Simulation summary

[PBE] Co2Si [Pnma], spins ferromagnetic (remark: doubtful): formation energy per atom = -0.45 eV atom⁻¹; vs measured: Co2Si (Pnma): formation enthalpy = -0.4049 eV/atom (298 K)
[LDA] MoVTe4 [P-6m2], +1.5% biaxial strain in the (0001) plane: DOS near E_F (about ±0.2 eV) = 0.401 states/eV per atom, spin polarization near E_F = -27.88 %, largest local spin magnetic moment μ_spin = 0.724 μB
[r2SCAN] TiTa₂Nb₂Ru₅ [P4/mmm], ε_biax = -1.5% in the (001) plane: unit-cell edge length a = 3.017 Å, lattice parameter c = 16.83 Å, density = 11.93 g/cc, mean NN distance = 2.680 Å, minimum distance from Ru to its nearest neighbors = 2.639 Å, maximum first-shell bond length around ruthenium = 3.276 Å
[PBE] Ir₂RhAl₃ [P4/mmm]: unit-cell edge length a = 3.010 Å, lattice parameter c = 9.035 Å, density = 11.52 g/cc, mean NN distance = 2.602 Å
[LDA] IrCo₂ [P3̄m1], under uniaxial strain of -1.2% in the [0001] direction (remark: not the ground state): DOS near E_F (about ±0.2 eV) = 1.410 states/eV per atom, mean magnitude of the group velocity on the Fermi surface = 3.160 10⁵ m/s, spin polarization near E_F = -11.04 %, largest local spin magnetic moment μ_spin = 1.311 μB, strain energy per atom = 2.757 meV per atom, axial stress under uniaxial loading (tensile positive) = -6.267 GPa
[LDA] AlTaO₄ [Cmc2₁] (remark: doubtful: it includes the strain energy of another functional's geometry): formation energy per atom = -3.08 eV atom⁻¹
[PBE] Hg₂SeTe [P4/mmm]: DOS near E_F (about ±0.2 eV) = 0.537 states/eV per atom, mean magnitude of the group velocity on the Fermi surface = 6.897 10⁵ m/s
[PET-MAD-S 1.6 (machine-learned potential)] IrCuAl₃ [P3m1], ε_biax = -1.2% in the (101̄0) plane: cell volume per atom = 15.0 Å^3/atom
[r2SCAN+D3(BJ)] Zn4SiGe3N8 [P1], -1.2% uniaxial strain along [010]: cell volume per atom = 11.5 Å^3/atom
[PBEsol] Pb₅STe₄ [I4/mmm], 2 GPa: relative volume change = -3.872 %
[LDA] Bi₃SbSeTe₅ [Cm]: cell volume per atom = 31.1 Å^3/atom
[WC] Ruddlesden-Popper Sr₂TiO₄ [I4/mmm]: computed E_gap = 1.97 eV; vs measured: band gap = 3.25 eV (powder, photoelectrochemical photocurrent spectrum)